Computed values

Task: estimate the DFT-PBEsol result for Hf₅Fe₄Ga [P4/mmm, no. 123].
Answer: lattice constant a 3.112 Å, lattice constant c 15.93 Å, density 12.76 g/cm³ and mean distance to the nearest neighbour 2.691 Å

Q: What does DFT (r2SCAN) give for In₂Ga₅P₇ [R3m, no. 160]?
A: The lattice constant a is 3.941 Å, the lattice constant c is 67.91 Å, the density is 4.335 g/cm³, the mean distance to the nearest neighbour is 2.389 Å, the shortest distance from Ga to its first shell of neighbours is 2.349 Å and the longest distance from Ga to its first shell of neighbours is 2.398 Å.

Q: What does DFT (r2SCAN) give for ordered Mg₀.₅Zn₀.₅Pd [Fm-3m, no. 225]?
A: The lattice constant a is 6.169 Å, the density is 8.558 g/cm³ and the mean distance to the nearest neighbour is 2.671 Å.

Task: estimate the PBE+U result for Sr2TiCrO6 [P1].
Answer: lattice constant a 3.925 Å, lattice constant b 3.930 Å and lattice constant c 7.769 Å

As measured, unstrained GaSe (hexagonal, P63/mmc) has a density of 5.03 g/cm³. As measured, unstrained GaSe (δ, P63mc) has a = 3.755, c = 31.99 Å (single crystal, X-ray diffraction).
Task: estimate the HSE06+D3 result for delta-gallium monoselenide [P6₃mc, no. 186] (+2.4% uniaxial deformation along [1-100]).
Answer: lattice constant a 3.823 Å, lattice constant c 32.52 Å, density 4.870 g/cm³, mean distance to the nearest neighbour 2.456 Å, shortest distance from Se to its first shell of neighbours 2.461 Å and longest distance from Se to its first shell of neighbours 2.481 Å

Task: estimate the DFT-PBEsol result for Gd₂Rh₃Al [R-3m, no. 166] (pressure: 5 GPa).
Answer: lattice constant a 5.514 Å, lattice constant c 11.57 Å, density 10.63 g/cm³, mean distance to the nearest neighbour 2.617 Å, shortest distance from Rh to its first shell of neighbours 2.500 Å and longest distance from Rh to its first shell of neighbours 3.134 Å

Measurements on AuSn4 (Ccce) find a = 6.516 Å (298 K, Bond X-ray diffractometry, on the paper's own axes). Measurements on AuSn4 (Aea2) find a density of 8.931 g/cm³ (297.8 K, specific gravity of alloy at this composition).
Q: What does DFT-PBEsol give for eta-AuSn₄ [Ccce, no. 68]?
A: The lattice constant a is 6.490 Å, the lattice constant b is 11.76 Å, the lattice constant c is 6.523 Å, the density is 8.959 g/cm³ and the mean distance to the nearest neighbour is 2.861 Å.

As measured, unstrained Ba3Cr2O8 (hexagonal, R-3m) has a density of 5.25 g/cm³ (298 K). As measured, unstrained Ba3Cr2O8 (R-3m) has a = 5.757, c = 21.388 Å (diffraction).
Task: estimate the DFT (r2SCAN) result for barium chromate(V) [R-3m, no. 166] (+1.5% equibiaxial strain in (10-10)).
Answer: lattice constant a 5.701 Å, lattice constant c 21.70 Å, density 5.176 g/cm³, mean distance to the nearest neighbour 1.927 Å, shortest distance from Ba to its first shell of neighbours 2.656 Å and longest distance from Ba to its first shell of neighbours 2.962 Å

Task: estimate the DFT-PBEsol result for Fe2CoNiGe8 [Immm] (-1.6% biaxial strain in the (010) plane).
Answer: lattice constant a 5.984 Å, lattice constant b 8.085 Å, lattice constant c 7.925 Å, density 7.018 g/cm³, mean distance to the nearest neighbour 2.261 Å and shortest distance from Ni to its first shell of neighbours 2.294 Å

When GeTe (R3m) at ambient pressure is measured, the density is 6.14 g/cm³.
Q: What does r2SCAN+rVV10 give for orthorhombic germanium(II) telluride (pressure: 1 GPa)?
A: The lattice constant a is 11.81 Å, the lattice constant b is 4.177 Å, the lattice constant c is 4.177 Å, the density is 6.454 g/cm³, the mean distance to the nearest neighbour is 2.951 Å and the change in volume is -4.183 %.

Task: estimate the DFT (r2SCAN) result for Zr2TiCN2 [P3m1].
Answer: lattice constant a 3.207 Å, lattice constant c 7.782 Å, density 6.476 g/cm³, mean distance to the nearest neighbour 2.236 Å, shortest distance from C to its first shell of neighbours 2.187 Å and longest distance from C to its first shell of neighbours 2.279 Å

Task: estimate the hybrid DFT (HSE06) result for ordered Mg₀.₃₇₅Hg₀.₆₂₅S [R3m, no. 160] (pressure: 3 GPa).
Answer: lattice constant a 4.068 Å, lattice constant c 79.11 Å, density 5.854 g/cm³, mean distance to the nearest neighbour 2.464 Å, shortest distance from Hg to its first shell of neighbours 2.513 Å and longest distance from Hg to its first shell of neighbours 2.528 Å